Computed values

## Ba1 La1 N5 Ti2 in P4/mmm, no. 123, lattice fixed to that of BaLaTi2O5
PBEsol results
calculated VBM–CBM gap: 0.0 eV

## Ag1 B1 C4 P4 in P-43m, no. 215
PBEsol results
calculated VBM–CBM gap: 2.9 eV

## As1 Mg2 N3 in Cmc2_1, no. 36, strained +3.38% in shear between [100] and [001]
PBEsol results
calculated VBM–CBM gap: 2.6 eV

## Al4 In2 P1 Sb5 in P3m1, no. 156
vdW-DF-C09 results
calculated VBM–CBM gap: 0.0 eV

## Al5 Co4 Mo1 in P4/mmm, no. 123
MS-PBEl results
calculated VBM–CBM gap: 0.0 eV

## cubic double perovskite Pb2ScNbO6
DD-RSH-CAM results
calculated VBM–CBM gap: 4.7 eV
experiment: Pb2ScNbO6 (alloy, Pm-3m): band gap = 3.2 eV (optical absorption edge)

## Bi4 Sb2 Se3 in P-3m1, no. 164
HSE06+D3 results
calculated VBM–CBM gap: 0.7 eV

## V6NiP in P3
r2SCAN+rVV10 results
calculated VBM–CBM gap: 0.0 eV

## C30H20OS in P-1, no. 2
rVV10 results
calculated VBM–CBM gap: 1.2 eV

## Ti2Ta2Cr2C3 in C2/m, on the lattice of Ti2Ta2Nb2C3
r2SCAN-L results
calculated VBM–CBM gap: 0.0 eV

## Ag1 Al3 Co1 Hf3 Pd1 in P-6, no. 174, lattice fixed to that of Hf3PdCoCuAl3
LDA results
calculated VBM–CBM gap: 0.0 eV

## Ag6 Au2 Mn1 in P-1, no. 2, [100] axis strained uniaxially by +1%
PBEsol results
calculated VBM–CBM gap: 0.0 eV

## C3H5NS2 in P-1, no. 2
HSE06+D3(BJ) results
calculated VBM–CBM gap: 3.9 eV

## Au1 Cl1 S2 in C222_1, no. 20
DD-r2SCANH results
remark: doubtful: the k-points may have missed a band edge, or a crossing of bands
calculated VBM–CBM gap: 1.9 eV

## Cu2CdSnTe4 in I-42m
HSE06 results
calculated VBM–CBM gap: 0.7 eV

## BaCaN4 in C2
HSE06 results
calculated VBM–CBM gap: 0.0 eV